* Al4NiRu2 (space group R-3m, no. 166): HSE06 hybrid DFT volume 13.9 A^3/atom
* Ni2CoAu5 (space group I4/mmm, no. 139): DFT (PBEsol) volume 14.7 A^3/atom
* Nb15Ti (space group Pm-3m, no. 221): PET-OMat-S (machine-learned potential) volume 18.2 A^3/atom
* SiSe2 (space group P-3m1, no. 164), under uniaxial strain of -3% in the [11-20] direction: rev-vdW-DF2 volume 21.3 A^3/atom; vs lab value: unstrained SiSe2 (Ibam): volume 28.28 Å³/atom (diffraction)
* ZnPd2Ni4Mo (space group P-4m2, no. 115): r2SCAN meta-GGA volume 12.5 A^3/atom
* Sn2CuAuPd4 (space group Pmmm, no. 47), -1.5% (001) biaxial strain: SOGGA11 volume 16.5 A^3/atom
* Au7Cu2In2 (space group C2/m): r2SCAN meta-GGA volume 18.4 A^3/atom
* Fe3Ni (space group R-3m, no. 166): MACE-MPA-0 (machine-learned potential) volume 11.7 A^3/atom
* Al2Cu2Pd2TiZr (space group P-4m2, no. 115): SevenNet-l3i5 (machine-learned potential) volume 15.3 A^3/atom
* VAu6Li (space group P4/mmm): DFT (PBEsol) volume 16.5 A^3/atom
* PbGaPt2Ca (space group P4/nmm, no. 129): DFT (PBEsol) volume 20.7 A^3/atom
* CuCsGeF6 (space group P312, no. 149): PET-MAD-S 1.6 (machine-learned potential) volume 18.5 A^3/atom
* ZnCd3SSe3 (space group P3m1, no. 156): HSE06 hybrid DFT volume 26.7 A^3/atom
* Cu3Pt2Co (space group Pmmm, no. 47): DFT (PBEsol) volume 12.6 A^3/atom
* TaSi2 (space group Cmcm, no. 63): r2SCAN+rVV10 volume 14.8 A^3/atom; vs lab value: TaSi2 (P6422): volume 14.47 Å³/atom (diffraction)
* Zn2PtGe (space group P63/mmc, no. 194), +3% (0001) biaxial strain: DFT (PBEsol) volume 16.5 A^3/atom
* Sn4Ni3 (space group P-3m1, no. 164): DFT (PBEsol) volume 18.5 A^3/atom; vs lab value: Sn4Ni3 (C2/m): volume 17.86 Å³/atom (diffraction)
* Au2CdSiSe4 (space group Pmn21): MACE-MPA-0+D3(BJ) (machine-learned potential) volume 24.5 A^3/atom
* Ba6SSe3Te2 (space group C2/m, no. 12), -0.8% (100) biaxial strain: HSE06 hybrid DFT volume 37.7 A^3/atom
* Sn4PbS5 (space group C2/m, no. 12): PET-OMat-S (machine-learned potential) volume 25.4 A^3/atom
* ScNa2PSe2S2 (space group P2/m, no. 10): DFT (PBEsol) volume 20.5 A^3/atom
* cubic double perovskite TaPb2ScO6: PET-MAD-S 1.6 (machine-learned potential) volume 13.4 A^3/atom
* PdIr4Hf5 (space group P4/mmm, no. 123): DFT (PBEsol) volume 17.0 A^3/atom
* CuAu-ordered GaInP2 (space group P-4m2, no. 115), +2.4% (001) biaxial strain: DFT (PBEsol) volume 23.1 A^3/atom
* coesite (SiO2) (space group C2/c, no. 15), under uniaxial strain of -2.4% in the [001] direction: DFT (PBEsol) volume 11.4 A^3/atom; vs lab value: unstrained SiO2 (C2/c): volume 12.71 Å³/atom (diffraction)
* Cd4MgS4Te (space group R3m, no. 160), under uniaxial strain of +2.4% in the [0001] direction: DFT (PBEsol) volume 26.2 A^3/atom
* MoVTi2C4 (space group C2/m, no. 12): HSE06 hybrid DFT volume 9.6 A^3/atom
* Ga2Ni2LaMg (space group P-3m1, no. 164), +0.8% (0001) biaxial strain: vdW-DF3-opt2 volume 17.9 A^3/atom
* C2As2O6S2 (space group C2/c, no. 15), at 6 gigapascals: r2SCAN+D3(BJ) volume 13.0 A^3/atom
* AuK2Rb2Br2Cl (space group P2/m, no. 10), +3.6% (001) biaxial strain: PET-OMAD-S (machine-learned potential) volume 37.9 A^3/atom
* Au2AgPd4 (space group C2, no. 5), Imm2 configuration: DFT (PBEsol) volume 15.5 A^3/atom
* InPd2La2 (space group P4/mbm, no. 127): MS-B86bl volume 24.7 A^3/atom